Computed values

formula, space group, system, functional, atomic volume [Å³/atom], measured
ordered AlP0.75As0.25, Pm, -, DFT-PBEsol, 21.1, -
ordered Zn0.25Cd0.75O, P-43m, +1% isotropic strain within the (001) plane, DFT-PBE, 15.6, -
Li, Im-3m, initial structure: BCC, DFT-PBEsol, 20.1, "volume = 21.05 Å³/atom (20 K, diffraction)"
Pb3Sn2Se2Te3, I4mm, -1.5% uniaxial strain along [110], PET-MAD-S 1.6 (machine-learned potential), 31.7, -
WNb3S7Se, P3m1, +1% isotropic strain within the (0001) plane, PBE+D3(BJ), 19.0, -
cubic BaZrO3, Pm-3m, -1% biaxial strain in the (110) plane, DFT-PBE, 15.1, unstrained BaZrO3 (Pm-3m): volume = 14.73 Å³/atom (diffraction)
MoVS4, P-6m2, +1% biaxial strain in the (0001) plane, DFT (LDA), 16.6, -
HfMoN2, P-6m2, -, PET-OMat-S (machine-learned potential), 11.1, -